First-principles data

Ni₅Sc (space group F4̄3m)
functional: HSE06 hybrid DFT
calculated energy gap: 0.0 eV

YSi₂NbO₈ (space group I4̄)
functional: r²SCAN+rVV10
cell volume per atom: 10 A^3/atom

Nb₂Ba₂O₇ (space group C2/m)
functional: DFT (PBEsol)
lowest q = 0 optical phonon frequency ν_opt (minus sign if imaginary): 58.49 cm-1
mean high-frequency relative permittivity: 3.346
n_avg (long-wavelength limit, mean over directions): 1.829

Ag₂MgGeO₄ (space group I4̄)
functional: TASK
remark: doubtful
hole conductivity effective mass (directional harmonic mean): 2.840 m0

PdSrSb (space group P6̄m2), ε_[11̄00] = +2%, uniaxial
functional: LAK
calculated energy gap: 0.0 eV

MgSr₅ (space group P4/mmm), at the lattice parameters of Ca₅Mg
functional: r2SCAN meta-GGA
intrinsic resistivity at 300 K: 60 μΩ cm

Mg2EuAs2 (space group P-3m1), -0.5% biaxial strain in the (0001) plane
functional: r2SCAN meta-GGA
cell volume per atom: 24 A^3/atom

wolframite-type TaGaO₄ (space group P2/c)
functional: r2SCAN meta-GGA
ΔHf: -2.7 eV/atom

Au₃Li₂NaC₆ (space group R32)
functional: SevenNet-l3i5+D3(BJ) (machine-learned potential)
highest zone-center phonon frequency of the computed cell: 1994 cm-1
alloy formation enthalpy from the P6̄m2 parent compounds LiAuC₂ and NaAuC₂: -3.968 meV/atom

TiGeO₄ (space group I4̄m2), -1.2% (110) biaxial strain
functional: r2SCAN meta-GGA
remark: without LO-TO splitting
highest Γ-point phonon frequency: 771 cm-1

GaBNAs (space group Pmc2₁)
functional: BEEF-vdW
cell volume per atom: 13 A^3/atom

InSBr (space group C2/m)
functional: r²SCAN+D3(BJ)
lowest q = 0 optical phonon frequency ν_opt (minus sign if imaginary): 32.77 cm-1

Mg2C (space group Fm-3m), +2.25% biaxial strain in the (110) plane
functional: r2SCAN meta-GGA
total (electronic + ionic) dielectric constant: 17

ordered ZnGeP₁.₅As₀.₅ (space group C2)
functional: DFT (PBEsol)
remark: doubtful
mean high-frequency relative permittivity: 13.16
n_avg (long-wavelength limit, mean over directions): 3.627

ordered Sn₀.₅Ge₀.₅P₀.₅As₀.₅ (space group R3m)
functional: DFT (PBEsol)
lowest q = 0 optical phonon frequency ν_opt (minus sign if imaginary): 57.38 cm-1

A15 GaV₃
functional: MACE-MPA-0 (machine-learned potential)
cell volume per atom: 14 A^3/atom

CuTiHf (space group I4mm), uniaxial ε_[100] = +3%, ε⊥ = 0
functional: r2SCAN meta-GGA
mean distance to the closest neighbouring atom: 2.752 Å
shortest center-to-vertex distance in the Ti coordination polyhedron: 2.683 Å
d_max from Ti to its first coordination shell: 3.424 Å

BeMg3Te4 (space group P-43m)
functional: r²SCAN0
calculated energy gap: 4.2 eV

S (space group Cmcm), external pressure of 6 GPa
functional: rVV10
cell volume per atom: 20 A^3/atom
experiment: S (Fddd) at ambient pressure: volume = 25.32 Å³/atom (diffraction)

PNO (space group P4̄)
functional: PET-OMAD-S (machine-learned potential)
relative energy E_rel (reference: I212121 structure): 96.73 meV/atom

cotunnite (PbCl₂) (space group Pnma), external pressure of 4 GPa
functional: DFT (PBEsol)
remark: without LO-TO splitting
highest Γ-point phonon frequency: 239 cm-1

Na3MnH6 (space group R-3), -3.6% biaxial strain in the (11-20) plane, other dimensions held
functional: AM05
maximum site-projected spin moment: 2.105 Bohr magnetons

CdBaPH (space group P6₃mc)
functional: rev-vdW-DF2
remark: without LO-TO splitting
highest Γ-point phonon frequency: 1160 cm-1

CuCs₅As₂ (space group R3̄m)
functional: DFT (PBEsol)
ΔHf: -0.3 eV/atom